DFT results

- Cu2HgSiS4 (space group Pmn21), Re substituting for Hg, 1 in 4: GGA-PBEsol (remark: doubtful: the cell isn't fully relaxed) calculated largest E_g near the Fermi energy 0.256 eV, calculated gap between the highest occupied and lowest unoccupied levels 0.000 eV
- Pb2SnS2Te (space group #164): GGA-PBEsol enthalpy of formation -0.44 eV per atom
- Zr7C3N4 (space group #12), boron dopant on a nitrogen site (site 1 of 2), 1 in 12: GGA-PBEsol average DOS within approximately ±0.4 eV of the Fermi level 0.249 states/eV per atom
- (100)-oriented Zr3W3N4 surface (space group #5), 3.9 Å film: GGA-PBEsol surface energy σ 2.30 J m⁻²
- Rh2Pd7 (space group #162), neutral rhodium-on-palladium antisite (next to 6 Pd and 6 Rh), 27-atom cell: r²SCAN+SOC average DOS within approximately ±0.4 eV of the Fermi level 1.676 states/eV per atom
- CaF2-type nickel disilicide, tungsten dopant on a nickel site, 1 in 16: r²SCAN (remark: doubtful) average DOS within approximately ±0.4 eV of the Fermi level 0.275 states/eV per atom
- Mg2Rh4AlSi (space group P4/mmm): r²SCAN density 7.957 g cm⁻³, mean NN distance 2.583 angstrom, mean bond length at the Si site for 8-fold coordination 2.572 angstrom, mean bond length at the Al site for 8-fold coordination 2.617 angstrom
- BaZrPd2Sb2 (space group P-3m1), (11-20) surface, 6.8 Å film: GGA-PBEsol average DOS within approximately ±0.2 eV of the Fermi level 0.664 states/eV per atom
- SrNiSi2, (11-20) surface slab, about 10 Å thick (on the ordered crystal's own axes), with Pd for the outermost Ni: HSE calculated band gap 0.00 eV
- Na3VF6 (space group P21/c), Hf substituting for V, 1 in 4: GGA-PBEsol substitutional energy -3.05 eV
- Sr2HfPbO6 (space group P21/c): r²SCAN enthalpy of formation -2.79 eV per atom
- (101)-oriented ScMo2Al4 surface (space group #139), 12.3 Å film: PET-OMAD-S (machine-learned potential) surface energy σ 1.94 J m⁻²
- Ca3Ag2Al7 (space group #166): r²SCAN average DOS within approximately ±0.4 eV of the Fermi level 0.362 states/eV per atom
- IrCo, (010) surface slab, about 8 Å thick ({0001} on the underlying hexagonal axes): r²SCAN net magnetic moment μ 1.16 Bohr magnetons per atom
- Mn2CoAl (space group F-43m), Cd substituting for Mn (next to 4 Co and 4 Mn), 1 in 16: r²SCAN+rVV10 (remark: doubtful: the run may have ended in a false, metastable or unconverged electronic or spin state) total spin magnetic moment of the cell 59 Bohr magnetons, largest single-site spin moment (m_max) 3.606 Bohr magnetons
- (100)-oriented RbMoPO5Cl surface (space group #129), 12.9 Å film: DFT-LDA calculated band gap 0.27 eV
- Ag4SiSe4 (space group Cm), (010) surface, 4.4 Å film: HSE (remark: doubtful: it includes the strain energy of another functional's geometry) surface energy σ 0.36 J m⁻²
- GeSeTe (space group #12): vdW-DF3-opt2 calculated band gap 0.00 eV
- Au4Ag3Al (space group #123), neutral aluminum-on-gold antisite (12-fold site), 32-atom cell, from the pure elements: MACE-MPA-0 (machine-learned potential) E_f -0.28 eV
- Co4Pd3 (space group #156), cadmium dopant on a palladium site (site 1 of 6), 16.7% Cd: r²SCAN+rVV10 average DOS within approximately ±0.4 eV of the Fermi level 0.818 states/eV per atom, spin polarization near E_F -66.27 %, total spin magnetic moment of the cell 17.15 Bohr magnetons, largest single-site spin moment (m_max) 2.179 Bohr magnetons
- 3R-gallium monoselenide, tellurium dopant on a selenium site (site 2 of 2), 1 in 14: r²SCAN+D3(BJ) calculated largest E_g near the Fermi energy 1.381 eV, calculated gap between the highest occupied and lowest unoccupied levels 1.381 eV [lab value: undoped GaSe (R3m): band gap 2.0 eV]
- Ba4Pd4Li3AgZn4 (space group #160): AM05 average DOS within approximately ±0.4 eV of the Fermi level 0.497 states/eV per atom, ΔE_mix vs. R3m BaPdAgZn and R3m BaPdLiZn -3.668 meV/atom
- ScZrRu2 (space group Fm-3m), neutral Ru vacancy, 32-atom cell: GGA-PBEsol (remark: doubtful: the average over energy may be far from the value at the Fermi level itself, and can even change the other way) average DOS within approximately ±0.4 eV of the Fermi level 0.492 states/eV per atom
- K2NaIrH6 (space group #225): r²SCAN calculated minimum vertical band gap 2.924 eV